Calculated properties

Task: estimate the HSE06 result for KCdP [P-6m2].
Answer: volume per atom 28.7 A^3/atom

Q: What does rVV10 give for LaInAl [P6₃/mmc]?
A: The volume per atom is 26.6 A^3/atom.

Task: estimate the PBEsol result for Mg2V4CN [P-3m1].
Answer: volume per atom 12.8 A^3/atom

Q: What does PET-OMat-S (machine-learned potential) give for PtZnGa [P-62m]?
A: The volume per atom is 15.7 A^3/atom.

Task: estimate the HSE06 result for Ta₂AlC [Cm].
Answer: volume per atom 14.2 A^3/atom

Q: What does optPBE-vdW give for SnSi4Ge2C [Pm] (-1% biaxial strain in the (001) plane)?
A: The volume per atom is 19.9 A^3/atom.

Q: What does PBEsol give for Zr₄Pt₄PbGeSn₂ [Cm]?
A: The volume per atom is 20.9 A^3/atom.

Task: estimate the HSE06 result for Sr2Mn2OTe2F2 [I4/mmm] (-1.5% uniaxial strain along [110]).
Answer: volume per atom 20.3 A^3/atom

Task: estimate the PET-OMat-S (machine-learned potential) result for Ba₃SrN₄Cl₂ [P1].
Answer: volume per atom 23.5 A^3/atom

Q: What does PBEsol give for TaNb2W3 [P4/mmm]?
A: The volume per atom is 16.5 A^3/atom.

Task: estimate the HSE06 result for Ba2Zn4Al2SiGe [Amm2].
Answer: volume per atom 22.0 A^3/atom

Experimentally, TiPt (Pm-3m) has a volume of 16.26 Å³/atom (diffraction).
Task: estimate the HSE06 result for α-TiPt.
Answer: volume per atom 15.3 A^3/atom

Task: estimate the LDA result for PdAuAgIn [I-4m2].
Answer: volume per atom 16.5 A^3/atom

Q: What does HISS+SOC give for CdGaAsSe [R3m]?
A: The volume per atom is 25.1 A^3/atom.

Task: estimate the r2SCAN+rVV10 result for Sr₂Ni₄SiGe₃ [Amm2].
Answer: volume per atom 17.3 A^3/atom

Q: What does r2SCAN give for Mg₄CuGa [I422]?
A: The volume per atom is 18.9 A^3/atom.

When CsNaSe (P4/nmm) is measured, the volume is 33.56 Å³/atom (diffraction).
Q: What does r2SCAN give for CsNaSe [P4/nmm]?
A: The volume per atom is 33.7 A^3/atom.

Q: What does PBEsol give for Cs₂TlCl₃ [Immm] (-1.5% (001) biaxial strain)?
A: The volume per atom is 37.0 A^3/atom.

Task: estimate the PET-OMAD-S (machine-learned potential) result for GeSi₉ [Imm2].
Answer: volume per atom 20.3 A^3/atom

Q: What does r2SCAN+rVV10 give for Ti2MnFePt4 [Cmmm]?
A: The volume per atom is 14.5 A^3/atom.

Task: estimate the optB86b-vdW result for Y₂NiZnC [P4/mmm].
Answer: volume per atom 17.9 A^3/atom

Q: What does PBEsol give for TiV3C2N2 [I4/mmm]?
A: The volume per atom is 8.8 A^3/atom.

Experimentally, unstrained Ti3Cu4 (I4/mmm) has a volume of 13.86 Å³/atom (diffraction).
Task: estimate the EAM (force field) result for Ti₃Cu₄ [I4/mmm] (-0.5% uniaxial deformation along [001]) (remark: doubtful: it relaxed to a cell whose proportions differ from the given one's by over 8%).
Answer: volume per atom 14.4 A^3/atom

Task: estimate the SevenNet-l3i5 (machine-learned potential) result for Cr2InGaO8 [Imm2].
Answer: volume per atom 10.9 A^3/atom